Simulation summary

[r²SCAN] NiFe3Mn2As2 (space group Amm2): volume = 13.7 Å³ per atom
[r2SCAN+U] NiB2O4 (space group C2): net spin moment = 0.00 μB/atom
[r²SCAN] BiTiZr (space group I4/mmm): net spin moment = 0.00 μB/atom
[HSE06+D3] NaSnF3 (space group R3c): formation energy = -2.54 eV per atom
[GGA-PBE] α-AlLi3H6: net spin moment = 0.00 μB/atom
[r²SCAN] Ti3Pt4As4 (space group P-43m): calculated min. direct gap = 0.81 eV
[r2SCAN+rVV10] In3YCl6 (space group R-3): ρ_calc = 3.37 g cm⁻³, formation energy with respect to competing phases = 61 meV per atom, cohesive energy = 3.66 eV per atom
[r2SCAN+U] La2CoTiO6 (space group P21/c): volume = 12.4 Å³ per atom
[r2SCANh] ZnGaBS4 (space group I-4): formation energy = -0.78 eV per atom
[r²SCAN] Ni9Y2La (space group R-3m): formation energy = -0.32 eV per atom
[r2SCAN+rVV10] RbGeBr3 (space group R3m): formation energy = -1.17 eV per atom
[r²SCAN] CuLi3SbO5 (space group P-1): ρ_calc = 4.97 g cm⁻³, formation energy with respect to competing phases = 42 meV per atom, cohesive energy = 4.27 eV per atom
[r²SCAN] AgZrF6 (space group P-1): maximum atomic magnetic moment μ_max = 0.63 μ_B, saturation magnetisation μ_0M_s = 0.00 T, FM stabilisation energy against the most favourable competing order = -4 meV per magnetic atom
[r²SCAN] CoOs2Ge (space group I4/mcm): formation energy = 0.34 eV per atom
[HSE] Pb3TlSrCs3 (space group P2_1/m): calculated band gap = 0.31 eV
[an independent-particle absorption spectrum (r2SCAN+rVV10, shifted to HSE06's gap)] AlCa3Sb3 (space group Cmce), gap: HSE06, wavelength: 589, thickness: 500: calculated optical absorption edge minus bandgap = 0.61 eV, refractive index at 589 nm = 3.94, optical birefringence at 589 nm = 0.232
[r²SCAN] Rh4KAs3 (space group P4/mmm): net spin moment = 0.00 μB/atom
[optB88-vdW] ThNI (space group P4/nmm): ρ_calc = 7.81 g cm⁻³
[r²SCAN] RbNaCoO(PO4) (space group P21/m): formation energy = -2.06 eV per atom
[r²SCAN] HgYCsTe3 (space group Cmcm): calculated band gap = 1.36 eV
[r2SCAN+rVV10] WNa2Cl6 (space group P-31c) (remark: the magnetic order is undecided): net spin moment = 0.22 μB/atom
[GGA-PBE] Ru2NbTi (space group P4/mmm): formation energy = -0.46 eV per atom
[r2SCAN+U] Ti2TaO6 (space group C2/m): maximum atomic magnetic moment μ_max = 0.34 μ_B, saturation magnetisation μ_0M_s = 0.00 T, FM stabilisation energy against the most favourable competing order = -2 meV per magnetic atom
[r²SCAN] BeOsHf (space group P-62m): net spin moment = 0.00 μB/atom
[r²SCAN] Fe2BaSe3 (space group Amm2): calculated band gap = 0.98 eV [measured: Fe2BaSe3 (Pnma): band gap = 0.25 eV (single crystal, 300 K, optical conductivity onset from reflectivity)]
[GGA-PBE] AlPO4 (space group Cc): net spin moment = 0.00 μB/atom
[GGA-PBE] BeBaNH (space group Pmc2_1): volume = 16.1 Å³ per atom
[r²SCAN] B2S3 (space group Cc): calculated min. direct gap = 2.16 eV
[r²SCAN] ordered Sn0.1Ge0.8Si0.1 (space group Cm): net spin moment = 0.00 μB/atom
[r2SCAN+rVV10] ThC7 (space group P-3m1), no spin: calculated band gap = 0.00 eV
[r2SCAN+U] V2RbFrF6 (space group Fm-3m): volume = 15.5 Å³ per atom
[r2SCAN+U] SrLaVTcO6 (space group Pc): net spin moment = 0.10 μB/atom